1. monoclinic In1 S3 Si1 (space group No. 12): rVV10 ΔHf -0.65 eV atom⁻¹
2. cubic Co1 Pt3 (space group No. 221): r²SCAN+rVV10 net magnetic moment μ 0.75 Bohr magnetons per atom; vs observed: saturation moment per atom = 0.61 μB